Calculated properties

Within r2SCAN, Co at the Pd position (10-fold site) in Ca1 Pd12 [P6/mmm] (1-in-36 replacement) is found to have a DOS near EF (about ±0.4 eV) of 1.234 states/eV per atom, a spin polarisation in the vicinity of the Fermi level of -14.61 % and a maximum atom-resolved spin moment of 2.417 μ_B.

A neutral La interstitial in La2 Te5 [Cmcm] (28 atoms per supercell) was studied in rMS-RPBEl (remark: doubtful: the cell, or its vacuum, may be too small for this result), where its DOS near EF (about ±0.4 eV) equals 0.272 states/eV per atom.

Within LDA, In1 Mn1 Mo1 O6 Sc1 [R3] is found to have a net spin moment of 0.7 μB/atom.

Within PBEsol, Rh3Zn2Al [Cmmm] is found to have a DOS near EF (about ±0.4 eV) of 0.433 states/eV per atom.

Within r2SCAN, Co at the Pd position in Pd1 Sc2 [Fd-3m] (1-in-8 replacement) is found to have a substitutional energy of 1.6 eV.

Au substituting for Cu (site 2 of 3) in AgCu5 [Cmmm] (1 in 30) was studied in WC, where its DOS near EF (about ±0.4 eV) equals 0.285 states/eV per atom.

Neutral interstitial B in Sn1 Zr2 [I4/mcm] (24-site supercell, μ_Zr at the Zr-rich limit) was studied in r2SCAN, where its ΔEf equals 1.0 eV.

Pb at the Ga position in Ga1 Ta1 V2 [P4/mmm] (1-in-8 replacement) was studied in r2SCAN, where its lattice parameter a equals 3.222 Å, its cell parameter along the c axis equals 5.793 Å, its average distance from the impurity site to the 14 nearest atoms equals 2.911 Å and its relative change in volume per atom equals 1.946 %.

A (1 1 0)-oriented surface of Hf1 N2 Zn1 [I-42d] (film thickness 9.9 Å) was studied in PBEsol, where its γ_surf equals 1.8 J/m2.

Within PBEsol+D3(BJ), the (010) surface of Sr2SnO2S2 [C2/m] (9.5 Å film) is found to have a calculated smallest valence-to-conduction band gap at the same k-point of 1.711 eV.

An isolated sheet of Cr1 F6 Ge2 [P-1] (1-layer) was studied in rVV10, where its formation energy from the elements equals -2.2 eV per atom.

O substituting for N in Cr3PdN [Pm-3m] (12.5% O) was studied in PBEsol (remark: not the ground state; doubtful), where its DOS near EF (about ±0.4 eV) equals 1.274 states/eV per atom.

Within PBEsol+SOC, Ag at the Mg position in inverse spinel magnesium indate [Imma] (1-in-4 replacement) (remark: doubtful) is found to have a net spin magnetic moment per cell of 0.111 μ_B and a maximum atom-resolved spin moment of 0.049 μ_B.

Cu2 Mn1 Se4 Si1 [I-42m] was studied in PBEsol, where its maximum atom-resolved spin moment equals 4.167 μ_B.

A neutral O-site vacancy (next to 1 Ca and 3 In) in Ca1 In5 O8 [F-43m] (56 atoms per supercell) was studied in LDA, where its DOS near EF (about ±0.4 eV) equals 0.100 states/eV per atom.

Within r2SCAN, FeB [Cmcm] is found to have a DOS near EF (about ±0.4 eV) of 0.477 states/eV per atom, a spin polarisation in the vicinity of the Fermi level of -48.66 % and a maximum atom-resolved spin moment of 2.050 μ_B. In the lab, FeB (Pnma) shows an ordered moment of 1.1 μB (for Fe, 4 K, magnetisation).

Within LDA, Au2 Nb3 Zr3 [R32] is found to have a DOS near EF (about ±0.4 eV) of 0.807 states/eV per atom.

A (11-20)-oriented surface of Pd3 Pt1 [P-6m2] (film thickness 5.5 Å) was studied in HSEsol, where its calculated bandgap equals 0.0 eV.

In2 Nb1 O8 P1 [Amm2] was studied in HSE06, where its calculated bandgap equals 4.3 eV.

Within HSEsol, a neutral Te vacancy (site 3 of 3) in MgCd3SeTe3 [R3m] (32-atom cell) is found to have a calculated maximum bandgap in the neighbourhood of the Fermi energy of 1.243 eV and a calculated energy separation between the highest filled and lowest empty states of 1.243 eV.

Within PET-MAD-S 1.6 (machine-learned potential), ordered YAs0.25P0.5Sb0.25 [Cmmm] is found to have an aggregate shear-wave velocity VS of 3.159 km s⁻¹ and a θD from elastic constants of 355.6 K.

Within r2SCAN, a (11-20)-oriented surface of P2 Pt2 Sr1 Y1 [P-3m1] (film thickness 8.2 Å) is found to have a γ_surf of 1.3 J/m2.

Within PBEsol, FeIrCo4 [Pmmm] (remark: not the ground state) is found to have a K0 of 225 GPa.

Within HSE03, neutral antisite Sc on the Te sublattice (site 1 of 3) in Sc5 Si1 Te5 [P-1] (33 atoms per supercell) is found to have a DOS near EF (about ±0.4 eV) of 0.401 states/eV per atom.